Computed values

Within PBE0, ScZnAlC<sub>2</sub> (P-4m2) (at p = 4.5 GPa) is found to have a calculated electronic band gap of 2.1 eV.
ZnSiO<sub>3</sub> ilmenite was studied in rigid-ion Morse (force field) (remark: without LO-TO splitting), where its highest Γ-point phonon frequency equals 922 cm⁻¹.
Al<sub>3</sub>AsSb<sub>2</sub> (Imm2) (biaxially strained by -3% in the (001) plane) was studied in GGA-PBE, where its energy difference ΔE with respect to the unstrained lattice equals 14.46 meV/atom and its avg. in-plane stress (+ = tension) equals -2.847 GPa.
Ga<sub>3</sub>P<sub>2</sub>As (P3m1) was studied in GGA-PBE, where its calculated electronic band gap equals 0.9 eV.
Within PBE+D3, CsGeBr<sub>2</sub>I (Amm2) is found to have a hole effective mass (harmonic mean over directions) of 0.124 m₀.
When TiNiSi (Pnma) is measured, the volume is 13.19 Å³/atom (diffraction). E-phase TiNiSi was studied in SevenNet-l3i5 (machine-learned potential), where its mean atomic volume equals 13 A^3/atom.
Within GGA-PBE, HfZr2O6 (C2) (-2.4% uniaxial strain along [100]) is found to have a mean atomic volume of 25 A^3/atom.
Ni<sub>2</sub>Ge (P6<sub>3</sub>/mmc) (at p = 3 GPa) was studied in r²SCAN, where its mean atomic volume equals 11 A^3/atom.
CdGe<sub>2</sub>SiTe<sub>5</sub> (P3m1) (biaxially strained by -0.8% in the (0001) plane) was studied in rev-vdW-DF2 (remark: doubtful), where its energy difference ΔE with respect to the unstrained lattice equals 0.162 meV/atom.
InGaAlN<sub>3</sub> (Cc) was studied in HSE06@PBE, where its calculated electronic band gap equals 2.9 eV.
Within GGA-PBE, CoPtPdNi (Cmmm) (+1.5% uniaxial strain along [001]) is found to have a distance from Pd to its farthest first-shell neighbor of 2.803 Å and a mean lateral strain ε<sub>lat</sub> of -0.453 %.
Within GGA-PBEsol, InHgO (P4/mmm) is found to have a N(E) within ~0.2 eV of E<sub>F</sub> of 0.400 states/eV per atom.
Within DFT-LDA, AlB<sub>3</sub>P<sub>4</sub> (P-43m) is found to have a calculated min. direct gap of 0.868 eV.
In the lab, SnTe (Fm-3m) shows a longitudinal speed of sound of 3005 m/s, a transverse speed of sound of 1838 m/s and a Debye temperature of 130 K (calorimetric, thermodynamic Debye temperature). rock-salt SnTe was studied in SCAN, where its longitudinal sound velocity v<sub>l</sub> (polycrystalline) equals 3.564 km/s, its S-wave velocity of the polycrystalline material equals 2.112 km/s and its θ<sub>D</sub>^el equals 219.7 K.
ZrSiC2 (P3m1) was studied in GGA-PBE, where its enthalpy of formation equals -0.1 eV per atom.
HfTiN<sub>2</sub> (P-6m2) was studied in MS2, where its N(E) within ~0.2 eV of E<sub>F</sub> equals 0.269 states/eV per atom.